| crystal | space group | case | measured | method | remark | result |
|---|---|---|---|---|---|---|
| ordered Cd0.25Mg0.75Te | P-4m2 | - | - | DFT (PBEsol) | - | atomic volume 33.6 Å3/atom |
| ordered GaTe0.25Se0.75 | P3m1 | - | - | GW (G0W0 from PBE) | - | calculated energy gap 1.20 eV |
| GeCrTe3 | - | nanosheet, biaxial strain ε_∥ = +2.4% | - | DFT (PBE) | - | magnetic moment 0.60 Bohr magnetons per atom |
| cubic TiPbO3 | Pm-3m | at 16 GPa | - | HSEsol | - | calculated E_g^dir 2.592 eV |
| CoAg2Cu | P-6m2 | -0.5% biaxial strain in the (0001) plane | - | WC | - | DOS near E_F (about ±0.2 eV) 0.779 states/eV per atom; ⟨v_F⟩ 4.209 10⁵ m/s; degree of spin polarisation around E_F -59.87 %; maximum local spin moment 1.892 μ_B |
| CoVSi | F-43m | - | - | DFT (PBE) | - | electron band mass 0.36 m0 |
| Ta2CaSrO6 | P4/mmm | - | - | SevenNet-0 (machine-learned potential) | - | atomic volume 13.3 Å3/atom |
| ordered Cr2S1.5Se1.5 | R3 | uniaxial strain ∥ [0001]: +0.8% | - | DFT (PBE) | - | maximum local spin moment 3.172 μ_B |
| ordered HfSe1.75Te0.25 | Pm | +3% (001) biaxial strain, out-of-plane dimension fixed | - | PBE+D3(BJ) | doubtful: the gap is so narrow that the bands may be crossed or inverted | calculated energy gap 0.10 eV |
| AuTi3C | Pm-3m | - | - | MACE-MPA-0 (machine-learned potential) | without LO-TO splitting | highest Γ-point phonon frequency 460 1/cm |
| Ni2Hf3Si3 | Cmcm | +3.6% isotropic strain within the (100) plane | unstrained Ni2Hf3Si3 (Cmcm): volume 15.35 Å³/atom (diffraction) | PET-MAD-S 1.6 (machine-learned potential) | - | atomic volume 15.6 Å3/atom |
| HfLi8O6 | R-3 | lattice fixed to that of Li8CeO6 | - | HSE06 hybrid DFT | - | calculated energy gap 6.64 eV |
| ordered Hg0.25Zn0.75S | P3m1 | - | - | Stillinger-Weber (force field) | - | C44 21.20 GPa; Poisson's ratio (Voigt–Reuss–Hill average) 0.361; longitudinal acoustic velocity (polycrystalline average) 4.742 km s⁻¹; polycrystalline transverse sound velocity 2.208 km s⁻¹; Debye temperature from elastic constants 268.1 K |
| CdMgS2 | P3m1 | - | - | PET-OMat-S (machine-learned potential) | - | bulk modulus K 54 GPa |
| ordered Hf0.5Ti0.5Mo | P2/m | at 1.5 GPa | - | DFT (PBEsol) | - | distance from Hf to its farthest first-shell neighbor 3.213 Å; relative change in volume ΔV/V_0 -0.814 % |
| 1T-HfSe2 | P-3m1 | - | smallest direct gap 2.02 eV (1T, reflectivity) | GW (G0W0 from PBE) | - | calculated E_g^dir 2.209 eV |
| MnCo3 | P4/mmm | -1% biaxial strain in the (001) plane | unstrained Co0.75Mn0.25 (alloy, Fm-3m): ordered moment 0.6 μB (for Co, average moment) | revPBE | - | DOS near E_F (about ±0.2 eV) 0.854 states/eV per atom; ⟨v_F⟩ 2.597 10⁵ m/s; degree of spin polarisation around E_F -59.61 %; maximum local spin moment 3.283 μ_B; strain energy E_s 1.697 meV atom⁻¹; mean in-plane stress σ_∥ (positive = tensile) -2.489 GPa |
| Pb2W | P6222 | - | - | r2SCAN meta-GGA | - | atomic volume 22.2 Å3/atom |
| InGaSe2 | P63mc | -1.5% biaxial strain in the (0001) plane | - | PBE+D3(BJ) | without LO-TO splitting | highest Γ-point phonon frequency 276 1/cm |
| V2ZnO6 | C2/m | +0.8% isotropic strain within the (100) plane | unstrained V2ZnO6 (C2): volume 11.07 Å³/atom (diffraction) | SevenNet-0 (machine-learned potential) | - | atomic volume 13.7 Å3/atom |
| ordered Sn0.2Si0.8C | R3m | - | - | DFT (PBEsol) | - | atomic volume 11.4 Å3/atom |
| In6MoTa | P4/mmm | +0.5% isotropic strain within the (100) plane | - | DFT (PBE) | doubtful | DOS near E_F (about ±0.2 eV) 0.288 states/eV per atom; degree of spin polarisation around E_F 24.86 % |
| Hf3Si2 | P63/mmc | - | - | AM05 | - | DOS near E_F (about ±0.2 eV) 0.563 states/eV per atom |
| ordered GaSe0.5S0.5 | P-6m2 | at 3 GPa | - | PBE+D3(BJ) | - | relative change in volume ΔV/V_0 -7.019 % |
| Hg6S5Se | P3m1 | - | - | PET-MAD-S 1.6 (machine-learned potential) | without LO-TO splitting | highest Γ-point phonon frequency 275 1/cm |
| Al3Ni2Co | P4/mmm | -1% isotropic strain within the (001) plane | - | WC | - | magnetic moment 0.00 Bohr magnetons per atom |
| novgorodovaite (CaCH2O3Cl) | - | - | volume 11.88 Å³/atom (diffraction) | SevenNet-0 (machine-learned potential) | - | atomic volume 12.3 Å3/atom |
| NiCoGeSi | Pm | uniaxial strain ∥ [100]: -2.4% | - | MACE-MPA-0 (machine-learned potential) | - | strain energy E_s 4.195 meV atom⁻¹; σ_uniaxial (tensile > 0) -4.535 GPa |
| GeBi2Se2Te2 | I-4m2 | - | - | MS2 | doubtful: it includes the strain energy of another functional's geometry | ΔH_f -0.11 eV/atom |
| Zn6S5Se | P3m1 | -3% (0001) biaxial strain, out-of-plane dimension fixed | - | GLLB-SC | - | harmonic average of the effective mass of holes over crystal directions 0.452 m0 |
| rutile-type CaBr2 | P42/mnm | uniaxial strain ∥ [110]: -1% | - | DFT (PBEsol) | - | average high-frequency dielectric constant 3.258; polarization-averaged long-wavelength refractive index 1.805 |
| YbCa | Pmmn | uniaxial strain ∥ [100]: -0.75% | - | DFT (PBEsol) | - | strain energy E_s 0.118 meV atom⁻¹; σ_uniaxial (tensile > 0) -0.160 GPa |